Simulation summary

MS2 gives Ta2Pb (No. 139) ((110) plane strained biaxially by -3.6%) a cell volume per atom of 18.4 Å3/atom. PBEsol gives ordered Si0.25Ge0.75O2 (No. 5) a B0 of 17 GPa. PET-OMAD-S (machine-learned potential) gives In4BiSb3 (No. 215) a B0 of 39 GPa. vdW-DF-cx predicts that ordered Mg0.5Cd0.25Zn0.25O (No. 47) has a cell volume per atom of 10.8 Å3/atom. HSE06 gives MoRu2Ni (P-6m2) (at 4.5 GPa) a DOS within ~0.2 eV of EF of 0.915 states/eV per atom and an average electron speed at the Fermi level of 3.862 10⁵ m/s. PBEsol gives SrPdF6 (R-3m) a cell volume per atom of 13.1 Å3/atom. PBEsol gives Y2HfO3 (No. 139) a B0 of 161 GPa. Stillinger-Weber (force field) predicts that Zn3STeSe (No. 9) has an isotropic aggregate VS of 2.596 km/s and a θD from the mean sound velocity of 301.0 K. r2SCAN gives Ti5Pd (No. 65) a DOS within ~0.2 eV of EF of 1.234 states/eV per atom, a ħω_p (directional average) of 3.594 eV and a direction-averaged ρλ of 10.76 10⁻¹⁶ Ω m². PBEsol predicts that BaMgIn3 (No. 119) ((001) plane strained biaxially by +0.5%) (remark: without LO-TO splitting) has a highest-frequency Γ mode without LO–TO splitting of 195 cm-1. r2SCAN predicts that NaCl-type SnSe has a B0 of 55 GPa. When SnSe (alpha-SnSe, GeS type, orthorhombic Pnma) is measured, the bulk modulus is 31.1 GPa (synchrotron powder XRD in DAC). r2SCAN predicts that TiTa2Nb3 (No. 123) (uniaxial strain ε = +1.5% along [110]) has a cell volume per atom of 17.9 Å3/atom. PBEsol predicts that SnTe (No. 131) (fixed PtTe cell) (remark: doubtful) has a DOS within ~0.2 eV of EF of 0.465 states/eV per atom. SCAN0 gives CsTlIn2I4 (No. 10) (uniaxial strain ε = -1% along [010]) a calculated VBM–CBM gap of 3.46 eV. r2SCAN predicts that InGa5N6 (No. 156) has a frequency of the lowest Γ-point optical mode (negative values denote imaginary frequencies) of 61.30 cm-1. HSE06 gives V5Mo (No. 164) a frequency of the lowest Γ-point optical mode (negative values denote imaginary frequencies) of 139.4 cm-1. r2SCAN predicts that ScVF6 (No. 225) (remark: doubtful: the cell and its end members may not have kept one structure) has a ΔE_mix vs. Pm-3m VF3 and Pm-3m ScF3 of 24.56 meV/atom. r2SCAN predicts that ordered AlP0.25As0.75 (No. 160) ((0001) plane strained biaxially by +2%) has a unit cell dimension a of 4.057 Å, a length of lattice vector c of 38.60 Å, a ρ of 3.292 g/cm^3, a mean nearest-neighbour distance of 2.436 Å, a minimum first-shell distance around As of 2.458 Å and a distance from As to its farthest first-shell neighbor of 2.476 Å. PET-OMat-S (machine-learned potential) predicts that ZnSnBi2 (No. 122) (uniaxial strain ε = -0.75% along [001]) (remark: without LO-TO splitting) has a highest-frequency Γ mode without LO–TO splitting of 158 cm-1. PBEsol gives Lu2ZrIn (P4/mmm) a cell volume per atom of 24.4 Å3/atom. PBEsol gives Ge4S7O (P1) a static k value of 10.1. r2SCAN gives ZnTe (remark: without LO-TO splitting) a highest-frequency Γ mode without LO–TO splitting of 176 cm-1. Measurements on ZnTe (F-43m) find a highest zone-centre phonon of 177 cm⁻¹ (zinc blende, single crystal, 300 K, off-resonance Raman). r2SCAN gives ordered ZnAl1.5Ga0.5O4 (No. 166) an average electron effective mass of 0.34 m₀. rigid-ion Morse (force field) predicts that ZnSiO3 (No. 161) has a second-order elastic constant C44 of 50.65 GPa, a VRH Poisson's ratio of 0.325, a vL (polycrystal) of 7.388 km/s, an isotropic aggregate VS of 3.758 km/s and a θD from the mean sound velocity of 606.2 K. PBEsol+D3(BJ) predicts that ordered Mg0.5Hg0.5S (No. 166) has a hole conductivity effective mass (directional harmonic mean) of 1.015 m₀, a second-order elastic constant C11 of 58.25 GPa, a second-order elastic constant C12 of 30.80 GPa, a second-order elastic constant C13 of 36.95 GPa and a second-order elastic constant C33 of 217.5 GPa. WC gives Cs2CdSnCl6 (Fm-3m) a cell volume per atom of 31.2 Å3/atom. rVV10 predicts that HgGeS (P3m1) has a GH of 5.60 GPa, an E_Hill of 15.58 GPa, a second-order elastic constant C11 of 50.24 GPa, a second-order elastic constant C12 of 17.01 GPa and a second-order elastic constant C13 of 17.16 GPa. MACE-MPA-0 (machine-learned potential) predicts that ordered Mg0.4Cd0.2Zn0.4O (No. 160) has a second-order elastic constant C44 of 30.52 GPa, a VRH Poisson's ratio of 0.346, a vL (polycrystal) of 5.803 km/s, an isotropic aggregate VS of 2.819 km/s and a θD from the mean sound velocity of 399.3 K. HSE06 predicts that monoclinic wolframite ScNbO4 has a calculated VBM–CBM gap of 5.13 eV. In experiments on it, the band gap is 4.8 eV (monoclinic wolframite-type, powder, UV-vis diffuse reflectance). PBEsol gives EuPdGe3 (I4mm) a net magnetization of 1.35 μ_B/atom. vdW-DF-cx gives Y2ZnIn (No. 123) a θD from the mean sound velocity of 273.4 K. r2SCAN predicts that Pt5SnP (No. 123) has a ΔEf of -0.42 eV per atom.